Calculated properties

formula  space group  system  theory  remark  result  lab value
tetrataenite (FeNi)  -  -  SevenNet-0 (machine-learned potential)  -  volume per atom 11.3 A^3/atom  volume = 11.49 Å³/atom (diffraction)
LaMgHfAs₃  P2₁/m  -  DFT (PBEsol)  -  formation energy per atom -0.97 eV per atom  -
Ba₄Sn  I4/m  -  DFT (PBEsol)  without LO-TO splitting  highest-frequency Γ mode without LO–TO splitting 108 1/cm  -
Sb₄TeSe₃Cl₄  P3m1  -0.8% biaxial strain in the (0001) plane  DFT-LDA  -  effective mass of electrons 0.20 m_0  -
ZrPdGe  P6₃mc  -  HISS+SOC  -  calculated E_g 0.00 eV  -
Hg₂SnSTeSe  Cmcm  -  DFT-LDA  -  electronic density of states near the Fermi level (within about 0.4 eV) 0.359 states/eV per atom  -
C10H24Cu2N4O8  P-1  at 8 GPa  TPSS  not the ground state  magnetization M 0.01 μ_B/atom  -
PdAuP₂  P-3m1  at 2 GPa  DFT (PBEsol)  -  volume per atom 16.3 A^3/atom  -
Sc₄Pd₄Cu₄Ga₂AlIn  I-42m  -  SOGGA11  -  electronic density of states near the Fermi level (within about 0.4 eV) 0.519 states/eV per atom  -
Sc₂CF₂  R-3m  +0.75% shear strain between [11-20] and [0001]  DFT-LDA  doubtful: the result may have an error that comes from the set-up or the analysis  effective mass of electrons 0.61 m_0  -
C₁₀H₈BrNO₂S  P-1  -  rVV10  doubtful  hole conductivity effective mass (directional harmonic mean) 2.769 m_0  -
NiPd₂Sn₄  Cm  -3% biaxial strain in the (010) plane  r2SCAN meta-GGA  -  electronic density of states near the Fermi level (within about 0.2 eV) 0.367 states/eV per atom; E(ε) − E(0) 17.55 meV per atom; mean in-plane stress σ_∥ (positive = tensile) -5.144 GPa  -